Simulation summary

SnTeS$_{4}$, nanosheet by HSE06 -> calculated widest gap in the density of states around E$_{F}$ 1.508 eV, calculated ε(lowest unoccupied) − ε(highest occupied) 1.508 eV
Al$_{7}$P$_{4}$Sb$_{3}$ in R3, neutral P$_{Sb}$ defect, 42 atoms/cell by r²SCAN -> calculated widest gap in the density of states around E$_{F}$ 1.575 eV, calculated ε(lowest unoccupied) − ε(highest occupied) 1.575 eV
ilmenite-type SnCaO$_{3}$, Se$_{O}$ defect, 1 out of 24 by LDA -> calculated widest gap in the density of states around E$_{F}$ 2.271 eV, calculated ε(lowest unoccupied) − ε(highest occupied) 2.271 eV; vs experimental value: undoped SnCaO3 (R-3): band gap 4.4 eV (powder, optical absorption)
YSeF in P6$_{3}$/mmc, As$_{Se}$ defect, 1 out of 8 by DSH (remark: doubtful: differences from other cells or methods may come from unequal k-meshes, smearings or other settings) -> calculated widest gap in the density of states around E$_{F}$ 1.372 eV
InGeS3, sheet by HISS -> calculated widest gap in the density of states around E$_{F}$ 3.141 eV, calculated ε(lowest unoccupied) − ε(highest occupied) 3.141 eV
ScInF4 in P-1, #2, Ti atom occupying a Sc lattice site (TiSc), 1 out of 6 by r²SCANh -> calculated widest gap in the density of states around E$_{F}$ 2.634 eV, calculated ε(lowest unoccupied) − ε(highest occupied) 2.634 eV, total magnetization of the cell 1 μB, max. atomic spin moment m$_{s}$ 0.909 μB
ordered WS$_{0.25}$Te$_{1.75}$ in Cm, Bi$_{Te}$ defect (site 2 of 7), 1 out of 14 by r²SCAN+rVV10 -> calculated widest gap in the density of states around E$_{F}$ 0.592 eV, calculated ε(lowest unoccupied) − ε(highest occupied) 0.000 eV
ordered MoS$_{1.5}$Te$_{0.5}$ in P-3m1, Se$_{Te}$ defect, 1 out of 6 by GW (G₀W₀@r²SCAN) -> calculated widest gap in the density of states around E$_{F}$ 0.561 eV, calculated ε(lowest unoccupied) − ε(highest occupied) 0.561 eV